DFT-r2SCAN run on Zn₆S₅Se (C2) finished: calculated largest gap near E_F = 2.517 eV, calculated occupied-unoccupied gap = 2.517 eV
DFT-r2SCAN run on Cr₄VTe₈ (P3̄m1), Se atom occupying a Te lattice site (Se_Te) (3-fold site), substitution level 1/16 finished: lattice parameter a = 7.864 Å, c lattice constant = 6.240 Å, ⟨d⟩ from the doped site to its 3 NNs = 2.527 Å, change in cell volume per atom = -0.854 %
AM05 run on ZrRe₂ (P6₃/mmc) finished: calculated band gap = 0.00 eV; vs observed: band gap 0 eV (a metal, no gap)
DFT (LDA) run on ZnGeO3 (Pnma) finished: calculated largest gap near E_F = 2.052 eV, calculated occupied-unoccupied gap = 2.052 eV
TM run on Zr2VTe6, neutral Te vacancy (next to 3 Zr) in a sheet, 27-atom cell (remark: doubtful) finished: net magnetic moment of the simulation cell (spin only) = 6.018 Bohr magnetons
r2SCAN+SOC run on SrCaNF (R3m) finished: electron effective mass = 0.42 mₑ
DFT-PBEsol run on CaMgTaN₃ (P2₁/m), (0 0 1)-oriented surface, thickness t = 7.7 Å finished: conduction band minimum below the vacuum level = 3.33 eV
DFT-r2SCAN run on CsAuSe₃ (C2/c), (0 0 1)-oriented surface, thickness t = 3.5 Å finished: surface energy σ = 0.13 J/m²
DFT (LDA) run on sigma-nickel pyrophosphate (remark: not the ground state) finished: magnetic moment per atom = 0.36 μB per atom
DFT-PBEsol run on Co₇Pt₃ (C2/m) finished: aggregate compressional wave velocity V_P = 5.342 km s⁻¹, aggregate shear-wave velocity V_S = 2.860 km s⁻¹, Debye temperature derived from elastic moduli = 415.6 K
DFT-PBEsol run on SmNi₂Sb₂ (P4/nmm) (remark: not the ground state) finished: magnetic moment per atom = 1.14 μB per atom
DFT-HSE06 run on MgPbSSe (P6̄m2), (112̄0)-oriented surface, thickness t = 10.0 Å finished: surface energy σ = 0.39 J/m²
r2SCAN+D3(BJ)-ATM run on SrMg₅P₄ (P3̄m1), (112̄0)-oriented surface, thickness t = 4.2 Å finished: conduction band minimum below the vacuum level = 2.71 eV
DFT-HSE06 run on Cs₂MgBr₄ (I4/mmm), (1 0 0)-oriented surface, thickness t = 5.4 Å finished: calculated band gap = 4.82 eV
DFT-r2SCAN run on Ca₂Ru₃CoB₄ (P4̄m2), N atom occupying a B lattice site (N_B) (next to 4 Ru), substitution level 1/16 finished: electronic DOS in a window of about ±0.4 eV centered on the Fermi energy = 0.434 states/eV per atom
DFT-HSE06 run on BiInMn2O6 (R3) finished: calculated largest gap near E_F = 1.717 eV, calculated occupied-unoccupied gap = 1.717 eV, highest spin magnetic moment among all atomic sites = 4.315 Bohr magnetons